compound, space group, theory, remark, result, experiment
LiNaMoSe4, I-4, r²SCAN+D3(BJ), doubtful: it relaxed to a cell whose proportions differ from the given one's by over 8%, formation energy per atom -0.72 eV atom⁻¹, -
TeCl, C2/m, optPBE-vdW, -, cell volume per atom 31.3 Å³/atom, -
LaYSb, P4/nmm, PET-MAD-S 1.6 (machine-learned potential), -, highest Gamma-point phonon wavenumber of the calculated cell 178.3 cm⁻¹, -
AgAlO2, Pna21, mBEEF, -, cell volume per atom 13.0 Å³/atom, volume 12.73 Å³/atom (diffraction)
Li3Nb3FeOs2Sn3, Imm2, r2SCAN, -, highest Gamma-point phonon wavenumber of the calculated cell 440.8 cm⁻¹; enthalpy of mixing ΔH_mix from the F-43m end members LiNbFeSn and LiNbOsSn 5.540 meV atom⁻¹, -
Ga2Al2P3Bi, P3m1, LDA, -, formation energy per atom -0.32 eV atom⁻¹, -
AlGaS2, Cm, HSE06+D3(BJ), -, formation energy per atom -0.93 eV atom⁻¹, -
GdSiO, C2/m, HSE06, -, magnetic moment per atom 0.00 μ_B/atom, -